## rock-salt InN in Fm-3m, -0.5% uniaxial strain along [111]
HISS results
V/N: 12 Å³/atom
experimental value: unstrained InN (P63mc): volume = 15.39 Å³/atom (diffraction)

## Rb2AgAuTe2 in P-6m2
MACE-MPA-0 (machine-learned potential) results
remark: without LO-TO splitting
highest optical phonon frequency at Γ: 142 cm-1

## TaPtS3Se in P3m1
r²SCAN+rVV10 results
remark: without LO-TO splitting
highest optical phonon frequency at Γ: 355 cm-1

## Pb2CdS3 in Immm, (001) in-plane biaxial strain of +4.5%, no out-of-plane cell relaxation
HSE06 results
theoretical minimum direct energy gap: 1.771 eV
strain-induced change in total energy: 39.52 meV/atom
direction-averaged in-plane stress σip (positive for tension): 5.198 GPa

## Ga3BN2P2 in P-4m2
r2SCAN results
V/N: 13 Å³/atom

## TiGe in P63/mmc
PBEsol results
electronic density of states near the Fermi level (within about 0.2 eV): 0.281 states/eV per atom
Fermi-surface average of vF: 3.527 10⁵ m/s
direction-averaged Drude plasma frequency: 2.361 eV
unscreened plasma energy in the basal plane: 2.158 eV
Drude plasma energy ħω_p along the c axis: 2.722 eV
⟨ρλ⟩ (orientational average): 38.62 10⁻¹⁶ Ω m²

## PtRuAl2 in Fm-3m
r2SCAN results
remark: without LO-TO splitting
highest optical phonon frequency at Γ: 334 cm-1

## Sc3Sb2 in R-3m
HSE06 results
theoretical band gap Eg: 0.0 eV